In3VO4 in Imm2 by HISS → volume 19 A^3/atom
Cd6SeTe5 in R3 by LDA → volume 32 A^3/atom
AgLuZn in P-62m by AM05 (remark: doubtful: it includes the strain energy of another functional's geometry) → formation energy from the elements -0.3 eV per atom
SnGe6Pb in R3m by PBEsol (remark: without LO-TO splitting) → highest-frequency Γ mode without LO–TO splitting 259 1/cm
Zn2PS4 in I-42m by WC → formation energy from the elements -0.4 eV per atom
Na2LiAc3Sb3H3 in R32 by AK13 (remark: doubtful) → direction-averaged optical dielectric constant 9.151, static refractive index n(0) averaged over directions 3.025
InB3As2Sb2 in P-4m2, in the InB3P2Sb2 lattice by HSE06 → calculated band gap 0.4 eV
TaV in Pm-3m, (1+1) SL by r2SCAN → volume 16 A^3/atom
Ti3Mo2Co in P4/mmm by PBEsol+SOC → total magnetic moment per atom 0.0 μB per atom
ZnGa4P4S in R3m by r2SCAN+D3(BJ)-ATM → calculated minimum direct band gap 1.909 eV
Na3TeF in Pm-3m, under uniaxial strain of +3.6% in the [111] direction, other dimensions fixed by HSE06 → calculated band gap 3.0 eV
Sc3NiCu2 in Cmmm by LDA → near-Fermi-level density of states (DOS, window half-width ≈ 0.2 eV) 0.717 states/eV per atom
Ag3Zn in I4/mmm by LDA → near-Fermi-level density of states (DOS, window half-width ≈ 0.2 eV) 0.266 states/eV per atom, average vF 13.29 10⁵ m/s
Sc5YN6 in P2/m by r2SCAN → ρ 4.611 g/cc, mean nearest-neighbor separation 2.251 Å, a-axis length 5.601 Å, cell length b 3.231 Å, lattice parameter c 7.914 Å, conventional unit-cell parameter β 90.02 degrees
bismuth sulfide bromide (BiSBr) in P21/m, (100) biaxial strain, ε∥ = +1.6%, ε⊥ = 0 by HSE06+D3 → calculated band gap 2.2 eV [experiment: unstrained BiSBr (Pnma): band gap 1.95 eV (experimental value quoted from Springer Materials)]
GeCu in P63/mmc by r2SCAN → formation energy from the elements 0.1 eV per atom